trigonal Si₃N₄(101̄0) covered by monoclinic TaAs₂(100) by r2SCAN+rVV10 => shortest interatomic distance across the interface 1.83 Å, interfacial dipole -1.44 eV
cubic InP(110) covered by cubic LiI(110), fit 2 by r2SCAN+rVV10 => work of separation per unit area 0.657 J m-2, shortest interatomic distance across the interface 2.57 Å, interfacial dipole -0.405 eV
interface between Pt(001) and KCl(001) by r2SCAN+rVV10 (remark: this method failed a lab check: a work of adhesion's change between two substrates) => interface separation energy 0.570 J m-2, work of adhesion Wad (at most 2γ_metal) 0.569 J m-2, wetting angle 141 degrees
Hg0.125Zn0.5Cd0.375S/Zn0.5Cd0.5S on MgS(001) by HSE06 + spin-orbit coupling => barrier height for electrons going from Hg₀.₁₂₅Zn₀.₅Cd₀.₃₇₅S to Zn₀.₅Cd₀.₅S 0.209 eV, barrier height for holes going from Hg₀.₁₂₅Zn₀.₅Cd₀.₃₇₅S to Zn₀.₅Cd₀.₅S 0.0833 eV, computed band gap Eg of Hg₀.₁₂₅Zn₀.₅Cd₀.₃₇₅S 2.28 eV, computed band gap Eg of Zn₀.₅Cd₀.₅S 2.57 eV
hexagonal InGaO₃(0001) with a L10 NbIr(101) overlayer by r2SCAN+rVV10 with HSE06 band edges (remark: this method failed a lab check: a barrier's change between two metals on one substrate) => φBn -0.326 eV, φBp 3.62 eV
SiC(110) (F4̄3m) covered by tetragonal BaSe₃(100) by r2SCAN+rVV10 => work of separation per unit area 1.27 J m-2, shortest interatomic distance across the interface 2.03 Å, interfacial dipole 0.307 eV
F-43m InAs(110) on R-3 MgTiO3(10-14) by r2SCAN+rVV10 with HSE06 band edges => barrier height for holes going from InAs to MgTiO₃ 3.58 eV, barrier height for electrons going from MgTiO₃ to InAs -1.39 eV
ZnAs (Pbca) by r²SCAN => cell volume per atom 19.4 Å^3/atom; vs experiment: volume 19.49 Å³/atom (300 K, diffraction)